DFT results

In3AlN2Sb2 (Pmm2), -1.6% uniaxial strain along [010]; PBEsol; first-shell Sb bond distance (max.) 3.298 angstrom; strain averaged over the two transverse directions 0.646 %
NiFe (R-3m); PBEsol; heat of formation 0.01 eV per atom
hexagonal CoAg$_2$Cu (P-6m2); PBE; a 2.759 angstrom; unit-cell edge length c 8.989 angstrom; calculated density 9.478 g/cc; mean nearest-neighbour distance 2.754 angstrom
tetragonal MnRuPtCo (P4mm); MACE-MPA-0 (machine-learned potential) (remark: not the ground state); V/N 13.6 A^3/atom
Al2PN (P-4m2), on the lattice of Ga2PN; PBE (remark: doubtful: differences from other cells or methods may come from unequal k-meshes, smearings or other settings); bulk modulus K 92 GPa
GeSb2Te4 (R-3m); rev-vdW-DF2; heat of formation -0.01 eV per atom; vs measured: formation enthalpy -79.14 kJ/mol (layered tetradymite-like, 298 K, silver-saturated, extrapolated from 455-505 K, EMF of galvanic cells)
tetragonal HfZrCo$_6$B (P4mm), biaxially strained by -1.2% in the (100) plane; PBE; density of states N(E) averaged over approximately E$_F$ ± 0.2 eV 0.684 states/eV per atom; spin polarization P close to the Fermi level -60.65 %; largest on-site spin moment 0.756 μ_B; E$_{strain}$ 3.895 meV atom⁻¹; direction-averaged in-plane stress σ$_{ip}$ (positive for tension) -4.423 GPa
GeTi3O8 (R3m), +3.6% biaxial strain in the (0001) plane, other dimensions held; LDA; m$_e$* 1.27 m0
fcc rhodium; LDA; a 3.760 angstrom; calculated density 12.86 g/cc; mean nearest-neighbour distance 2.659 angstrom; vs measured: a = 3.803 Å (fcc, 298 K), density 12.41 g/cm³ (ccp, 293 K)
trigonal InGa$_2$NAs$_2$ (P3m1); PET-OMAD-S (machine-learned potential) (remark: without LO-TO splitting); top zone-centre optical mode 512 1/cm
hexagonal CuSn (P6$_3$/mmc), in the unit cell of AuSn; PBEsol; Debye temperature from elastic constants 194.5 K
trigonal LiAu$_2$ (P-3m1); PET-OMAD-S (machine-learned potential); heat of formation -0.30 eV per atom
tetragonal ZrVC$_2$ (P4/mmm); PBE; N(E$_F$) 0.506 states/eV per atom; ⟨v$_F$⟩ 3.888 10⁵ m/s
Zn$_2$PBr, 2D sheet; PBEsol+D3(BJ) (remark: doubtful); VBM depth below vacuum 3.76 eV
beta-copper(I) chloride; GFN1-xTB (tight binding); lowest optical phonon frequency at Γ (imaginary shown as negative) 50.84 1/cm
ScInN2 (I41/amd); PET-MAD-S 1.6+D3(BJ) (machine-learned potential) (remark: without LO-TO splitting); top zone-centre optical mode 516 1/cm
orthorhombic KLaHf$_2$O$_6$ (Amm2); PBEsol; m$_h$* (harmonic average over directions) 1.333 m0
PtSTe (P3m1), at 0.5 GPa; optB88-vdW; density of states N(E) averaged over approximately E$_F$ ± 0.2 eV 0.262 states/eV per atom; ⟨v$_F$⟩ 4.583 10⁵ m/s
cubic scandium nitride; PET-OMAD-S (machine-learned potential); bulk modulus K 192 GPa; vs measured: bulk modulus 221 GPa (powder, synchrotron XRD in a diamond anvil cell to 53.9 GPa)
tetragonal Ba$_2$ZrTiO$_6$ (P4/mmm), biaxially strained by +1.5% in the (001) plane; PBEsol; theoretical minimum vertical band gap 2.233 eV
hexagonal cesium calcium bromide (P6$_3$/mmc); HSE06@PBE; theoretical energy gap 5.43 eV
orthorhombic AlB$_5$N$_6$ (Amm2); HSE06; theoretical energy gap 3.81 eV
cinnabar mercury telluride; GW (G0W0 from PBE); theoretical minimum vertical band gap 1.202 eV; vs measured: HgTe (F-43m): band gap 0.0 eV (300 K)
rhombohedral GeSi$_4$ (R3m), under uniaxial strain of -2.25% in the [11-20] direction; PBEsol; V/N 20.3 A^3/atom
ZrGeSn2S4Se4 (P3m1), on the lattice of HfZrSn2S4Se4; rev-vdW-DF2; mean nearest-neighbour distance 2.638 angstrom; average nearest-neighbor distance at the 6-coordinate Ge site 2.537 angstrom
half-Heusler MnPtSn (F-43m), under 3 GPa; MACE-MPA-0 (machine-learned potential); lowest optical phonon frequency at Γ (imaginary shown as negative) 153.0 1/cm
cesium silver indium chloride double perovskite (Fm-3m); PBEsol; heat of formation -1.45 eV per atom
Sc4HfZrO10 (Amm2), -1% biaxial strain in the (001) plane; PBEsol; E$_{strain}$ 2.717 meV atom⁻¹; direction-averaged in-plane stress σ$_{ip}$ (positive for tension) -3.037 GPa
cubic Ti$_4$PdPt$_3$Sn$_4$ (P-43m); PET-MAD-S 1.6 (machine-learned potential) (remark: without LO-TO splitting); top zone-centre optical mode 250 1/cm
tetragonal CsGeI$_2$Br (P4/mmm); PBEsol+D3(BJ) (remark: doubtful: the gap is so narrow that the bands may be inverted); m$_h$* (harmonic average over directions) 0.024 m0
hexagonal SnSSe (P6$_3$mc); r2SCAN+D3(BJ); V/N 24.5 A^3/atom
cubic Eu$_3$Ni$_6$Al$_2$ (Im-3m); PBE+U; V/N 17.2 A^3/atom